| Formula | Space group | Case | Method | Remark | Result | expt. |
|---|---|---|---|---|---|---|
| α-ThSi2-type calcium disilicide | - | - | DFT (r2SCAN) | - | density of electronic states g(E) within roughly 0.2 eV on either side of the Fermi level 0.248 states/eV per atom | - |
| monoclinic Zr2S3 | C2/m, No. 12 | -2.25% strain applied along the [100] axis | SevenNet-0 (machine-learned potential) | - | strain energy per atom 2.757 meV atom⁻¹; uniaxial stress (tension positive) -1.883 GPa | - |
| orthorhombic Mg2PN3 | Cmc21, No. 36 | biaxially strained by +2.4% in the (100) plane | DFT (r2SCAN) | - | volume 11 Å3/atom | unstrained Mg2PN3 (Cmc21): volume 10.87 Å³/atom (diffraction) |
| tetragonal lanthanum niobate (LaNbO4) | I41/amd, No. 141 | in the LuNbO4 lattice | DFT (r2SCAN) | - | electron effective mass m* 1.03 m0 | - |
| BaPtZn3 | Pm-3m | - | DFT (PBEsol) | - | incompressibility 72 GPa | - |
| trigonal Pt2TaSSe5 | P3m1, No. 156 | - | rVV10 | - | lowest Γ-point phonon frequency excluding acoustic modes (imaginary reported as negative) 20.85 cm-1 | - |
| tetragonal AgPt4CoRu2 | P4/mmm, No. 123 | - | hybrid DFT (HSE06) | - | density of electronic states g(E) within roughly 0.2 eV on either side of the Fermi level 0.391 states/eV per atom; spin polarization near the Fermi level -15.53 %; maximum site-projected spin moment 2.566 μB | - |
| orthorhombic In2NiIr2Hf3Mg | Amm2, No. 38 | - | SevenNet-0 (machine-learned potential) | doubtful: it relaxed to a cell whose proportions differ from the given one's by over 8% | volume 18 Å3/atom | - |
| rhombohedral Pb2STe | R-3m, No. 166 | - | DFT (PBEsol) | - | θ_D from elastic constants 203.7 K | - |
| cubic silane (SiH4) | I-43m, No. 217 | biaxially strained by -1.6% in the (111) plane | r2SCAN+D3(BJ) | doubtful | electron effective mass m* 0.83 m0 | - |
| orthorhombic Cd2Pb2S3Te | Amm2, No. 38 | - | PET-MAD-S 1.6 (machine-learned potential) | - | volume 31 Å3/atom | - |
| cubic chromium (Cr) | Im-3m, No. 229 | (001)-plane biaxial strain: +1%, cell clamped out of plane | DFT (PBEsol) | - | density of electronic states g(E) within roughly 0.2 eV on either side of the Fermi level 0.708 states/eV per atom; ⟨v_F⟩ 5.162 10⁵ m/s; ⟨σ_∥⟩ (tension positive) 6.488 GPa | - |